DFT results

When ordered In0.5Ga0.5Te (#140) (biaxial ε∥ = +1.2%, (001) plane) is calculated with GGA-PBE, the volume is 32.3 Å³ per atom.
We ran GGA-PBEsol on cobalt(II) telluride (#194) (at 1 GPa) and found that its volume is 16.6 Å³ per atom.
When ordered Pb2ZnSe0.5Te2.5 (#6) (+1% uniaxial strain parallel to [100]) is calculated with PET-OMat-S (machine-learned potential), the volume is 34.6 Å³ per atom.
We ran PET-MAD-S 1.6 (machine-learned potential) on K4ZnAs2 (#166) and found that its volume is 36.2 Å³ per atom. In experiments on it, the volume is 36.67 Å³/atom (293 K, diffraction).
When zinc metastannate (#161) is calculated with GGA-PBE, the volume is 11.8 Å³ per atom.
When ZrNbN2 (#166) is calculated with GGA-PBEsol, the volume is 11.1 Å³ per atom.
We ran PET-OMat-S (machine-learned potential) on CGeSi14 (#115) and found that its volume is 19.0 Å³ per atom.
We ran vdW-DF-C09 on HfZrN2 (Pmmn) and found that its volume is 11.7 Å³ per atom.
We ran GFN1-xTB (tight binding) on Chevrel-phase Mo6InSe8 (R-3) and found that its volume is 19.9 Å³ per atom.
When Al3N2Sb (#156) is calculated with LAK, the volume is 16.6 Å³ per atom.
We ran DFT-LDA on gold monobromide (#138) and found that its volume is 25.1 Å³ per atom. When AuBr (P42/ncm) is measured, the volume is 28.02 Å³/atom (diffraction).
When AlB3N3P (#25) is calculated with GFN1-xTB (tight binding), the volume is 11.7 Å³ per atom.